compound; space group; functional; result; experiment
monoclinic CaLaNiTaO6; #7; HSE06, on the structure from r2SCAN+U; electronic permittivity 4.33; -
tetragonal lanthanum arsenate (LaAsO4); #141; HSE06; "electronic permittivity 3.20; lowest optical vibration at Γ 100 cm⁻¹; highest vibration at Γ, with the longitudinal shift 924 cm⁻¹"; -
cubic HfTe3O8; #206; r2SCAN; "electronic permittivity 4.25; lowest optical vibration at Γ -60 cm⁻¹; highest vibration at Γ, with the longitudinal shift 886 cm⁻¹"; -
MgO; P63/mmc; r2SCAN; "electronic permittivity 3.00; lowest optical vibration at Γ 76 cm⁻¹; highest vibration at Γ, with the longitudinal shift 720 cm⁻¹"; MgO (phase not stated): electronic permittivity = 2.95 (square of refractive index, labelled sodium D line)
orthorhombic ordered Cs1.75Li0.25PtBr2Cl4; #35; HSEsol; "electronic permittivity 3.13; lowest optical vibration at Γ 24 cm⁻¹; highest vibration at Γ, with the longitudinal shift 352 cm⁻¹"; -
monoclinic YPaO4; #12; r2SCAN; "electronic permittivity 4.98; lowest optical vibration at Γ 85 cm⁻¹; highest vibration at Γ, with the longitudinal shift 658 cm⁻¹"; -
SrAlTaO5; C2/c; HSE06; "electronic permittivity 3.46; lowest optical vibration at Γ 64 cm⁻¹; highest vibration at Γ, with the longitudinal shift 948 cm⁻¹"; -
triclinic Sr2ZrSnSi2O10; #2; HSE06; "electronic permittivity 3.18; lowest optical vibration at Γ 48 cm⁻¹; highest vibration at Γ, with the longitudinal shift 990 cm⁻¹"; -
SmAlO3; Pnma; HSE06; "electronic permittivity 3.92; lowest optical vibration at Γ 90 cm⁻¹; highest vibration at Γ, with the longitudinal shift 759 cm⁻¹"; -
orthorhombic lanthanum tantalate (LaTaO4); #33; HSEsol; "electronic permittivity 4.44; lowest optical vibration at Γ 44 cm⁻¹; highest vibration at Γ, with the longitudinal shift 909 cm⁻¹; mean frequency of the polar vibrations 128 cm⁻¹"; LaTaO4 (monoclinic P21/c): electronic permittivity = 4.63 (ceramic, 300 K, infrared reflectivity fit)
CaYAlTiO6; Pc; r2SCAN; "electronic permittivity 4.50; lowest optical vibration at Γ 129 cm⁻¹; highest vibration at Γ, with the longitudinal shift 783 cm⁻¹"; -
Pb2ZnSi2O7; Fddd; r2SCAN; "electronic permittivity 3.76; lowest optical vibration at Γ 21 cm⁻¹; highest vibration at Γ, with the longitudinal shift 1060 cm⁻¹"; -
monoclinic Ca2ErTaO6; #7; HSE06; "electronic permittivity 3.73; lowest optical vibration at Γ 68 cm⁻¹; highest vibration at Γ, with the longitudinal shift 766 cm⁻¹"; -
orthorhombic strontium hafnate (SrHfO3); #62; r2SCAN; "electronic permittivity 4.08; lowest optical vibration at Γ 87 cm⁻¹; highest vibration at Γ, with the longitudinal shift 814 cm⁻¹"; -
pyrochlore gadolinium zirconate; -; HSE06, on the structure from r2SCAN; electronic permittivity 4.19; -
GdTaO4; P2/c; HSE06, on the structure from r2SCAN; electronic permittivity 4.17; -
Ba4SrO5; I4/m; PBE0; "electronic permittivity 3.61; lowest optical vibration at Γ 67 cm⁻¹; highest vibration at Γ, with the longitudinal shift 427 cm⁻¹"; -
La2MoO6; I-42m; HSE06; "electronic permittivity 3.64; lowest optical vibration at Γ 56 cm⁻¹; highest vibration at Γ, with the longitudinal shift 992 cm⁻¹"; -
tetragonal ordered Ba0.5Ca0.5H2; #129; r2SCAN; "electronic permittivity 3.87; lowest optical vibration at Γ 53 cm⁻¹; highest vibration at Γ, with the longitudinal shift 1097 cm⁻¹"; -
Rb4TiO4; P-1; r2SCANh; "electronic permittivity 2.73; lowest optical vibration at Γ 42 cm⁻¹; highest vibration at Γ, with the longitudinal shift 749 cm⁻¹"; -
cubic NaDyCu6O8; #200; PBEsol+U, on the structure from r2SCAN+U; electronic permittivity 10.02; -
Pb4ZnBeSi4O14; P-4; r2SCAN; "electronic permittivity 3.81; lowest optical vibration at Γ 33 cm⁻¹; highest vibration at Γ, with the longitudinal shift 1052 cm⁻¹"; -
Sc2ZrO5; Cmcm; HSE06; "electronic permittivity 3.69; lowest optical vibration at Γ 119 cm⁻¹; highest vibration at Γ, with the longitudinal shift 838 cm⁻¹"; -
orthorhombic MgSi2O5; #60; r2SCAN; "electronic permittivity 2.50; lowest optical vibration at Γ 90 cm⁻¹; highest vibration at Γ, with the longitudinal shift 1244 cm⁻¹"; -
ScAlO3 perovskite; Pnma; HSE06; "electronic permittivity 3.87; lowest optical vibration at Γ 147 cm⁻¹; highest vibration at Γ, with the longitudinal shift 825 cm⁻¹"; -
NaSbTe2; Fd-3m; r2SCAN; electronic permittivity 13.98; -
monoclinic SrLaScZrO6; #7; r2SCAN; "electronic permittivity 4.42; lowest optical vibration at Γ 93 cm⁻¹; highest vibration at Γ, with the longitudinal shift 730 cm⁻¹"; -
calcium ferrite-type magnesium aluminate; #62; r2SCAN; "electronic permittivity 3.09; lowest optical vibration at Γ 118 cm⁻¹; highest vibration at Γ, with the longitudinal shift 901 cm⁻¹"; MgAl2O4 (Fd-3m): electronic permittivity = 2.96 (square of refractive index)
monoclinic Lu2MgAl4HfO12; #6; HSE06; "electronic permittivity 3.63; lowest optical vibration at Γ 109 cm⁻¹; highest vibration at Γ, with the longitudinal shift 815 cm⁻¹"; -
triclinic Sr2PbBi2Si3O12; #2; r2SCAN; "electronic permittivity 3.69; lowest optical vibration at Γ 36 cm⁻¹; highest vibration at Γ, with the longitudinal shift 1018 cm⁻¹"; -
Cs4BaCaH8; Cmmm; r2SCAN; "electronic permittivity 2.98; lowest optical vibration at Γ 40 cm⁻¹; highest vibration at Γ, with the longitudinal shift 1256 cm⁻¹"; -
orthorhombic AcInO3; #62; r2SCAN; "electronic permittivity 4.39; lowest optical vibration at Γ 63 cm⁻¹; highest vibration at Γ, with the longitudinal shift 620 cm⁻¹"; -